Ag<sub>4</sub>Zn<sub>5</sub> in No. 139
functional: PET-OMat-S (machine-learned potential)
average volume per atom: 16.1 Å3/atom

Sb<sub>2</sub>SSeI<sub>2</sub> in No. 6, 2D sheet, 1 layer
functional: HISS+SOC
conduction-band effective mass: 0.36 mₑ

chalcopyrite CdSiSb<sub>2</sub>
functional: DFT (PBEsol)
modulus of rigidity (Hill average): 24.27 GPa
Hill Young's modulus E<sub>H</sub>: 62.90 GPa
elastic stiffness constant C<sub>11</sub>: 75.13 GPa
elastic stiffness constant C<sub>12</sub>: 39.46 GPa
elastic stiffness constant C<sub>13</sub>: 41.07 GPa

Sc<sub>4</sub>AgCu<sub>2</sub>Ga in No. 166
functional: HSE06 hybrid DFT
computed electronic band gap: 0.00 eV

C40 tantalum digermanide
functional: DFT (PBEsol)
computed electronic band gap: 0.00 eV
experiment: band gap 0 eV (C40, a metal, no gap)

ScHfRhCo(110) surface in No. 216, 8.9 Å film
functional: HSE06 hybrid DFT
work function: 4.04 eV

La<sub>8</sub>PtGe<sub>5</sub> in No. 82, neutral La vacancy (9-fold site), 28-atom cell, from the pure elements
functional: MS0
remark: doubtful: it includes the strain energy of another functional's geometry
ΔE<sub>f</sub>: 3.07 eV

Ti3GeN2 in P63/mmc, As substituting for N, 1 in 16
functional: DFT (PBEsol)
ΔE<sub>sub</sub>: 5.24 eV

Ge5Si in R32, neutral Li interstitial, 48-atom cell
functional: HSE06 hybrid DFT
computed widest band gap in the vicinity of the Fermi level: 0.577 eV
computed ε(lowest unoccupied) − ε(highest occupied): 0.000 eV

Ba2HfTe4 in P21/m, V substituting for Hf, 1 in 4
functional: DFT (PBEsol)
computed widest band gap in the vicinity of the Fermi level: 0.554 eV
computed ε(lowest unoccupied) − ε(highest occupied): 0.000 eV

Au<sub>4</sub>Cu<sub>5</sub>Zn, film with its surfaces parallel to the (100) planes, about 13 Å thick (on the ordered crystal's own axes)
functional: HSE06 hybrid DFT
remark: doubtful
density of electronic states g(E) within roughly 0.2 eV on either side of the Fermi level: 0.230 states/eV per atom

In<sub>3</sub>AlAs<sub>2</sub>Sb<sub>2</sub> in No. 160
functional: DFT-LDA
remark: doubtful: it includes the strain energy of another functional's geometry
formation enthalpy: -0.12 eV per atom

Ti<sub>4</sub>AuZnC<sub>2</sub> in No. 187, B dopant on a C site, 1 in 8
functional: DFT (PBEsol)
ΔE<sub>sub</sub>: 1.43 eV

IrO2 in Pa-3, Se substituting for Ir, 1 in 16
functional: MS-PBEl
density of electronic states g(E) within roughly 0.4 eV on either side of the Fermi level: 0.569 states/eV per atom

U<sub>2</sub>TlSe<sub>6</sub> in No. 71
functional: DFT (PBEsol)
length of lattice vector a: 3.904 Å
b lattice parameter: 5.485 Å
cell length c: 21.42 Å
mass density: 8.357 g cm⁻³
average distance from each atom to its closest neighbor: 2.834 Å
smallest interatomic separation: 2.715 Å
experiment: a = 4.039, b = 5.552, c = 21.646 Å (single crystal, 100 K, single-crystal XRD, on the paper's own axes)

hexagonal zirconium monoxide(10-11) surface, 5.2 Å film
functional: r2SCAN meta-GGA
density of electronic states g(E) within roughly 0.2 eV on either side of the Fermi level: 0.545 states/eV per atom

Zn3CdSi4As8 in C2
functional: r2SCAN meta-GGA
hole effective mass m<sub>h</sub>* harmonically averaged over directions: 0.195 mₑ
alloy formation enthalpy from the I-42d parent compounds ZnSiAs<sub>2</sub> and CdSiAs<sub>2</sub>: 9.966 meV/atom

SrMg<sub>2</sub>P<sub>2</sub>(11-20) surface in No. 164, 8.6 Å film
functional: HSE06 hybrid DFT
computed direct band gap: 2.243 eV

MgCu<sub>2</sub>Se<sub>2</sub>(10-11) surface in No. 166, 10.0 Å film
functional: HSE06 hybrid DFT
electron affinity: 4.07 eV

Ti in R-3m, (11-20) surface, 5.8 Å film
functional: MS1
density of electronic states g(E) within roughly 0.2 eV on either side of the Fermi level: 1.049 states/eV per atom

CaYNi2As2 in P-3m1, Sb substituting for As, 25% Sb
functional: PBEsol+DMFT
maximum long-time d-shell magnetic moment in the paramagnetic phase: 0.091 μB
largest equal-time local magnetic moment of any d shell: 0.957 μB

Ta<sub>2</sub>NiS<sub>4</sub> in No. 164
functional: DFT-LDA
magnetization M: 0.00 μB/atom

Co<sub>3</sub>Pd<sub>4</sub>Ni in No. 187
functional: DFT (PBEsol)
formation enthalpy: 0.08 eV per atom

RuIr<sub>3</sub> in No. 187, Pd dopant on an Ir site (next to 12 Ir), 1 in 27
functional: HSE06 hybrid DFT
density of electronic states g(E) within roughly 0.4 eV on either side of the Fermi level: 0.813 states/eV per atom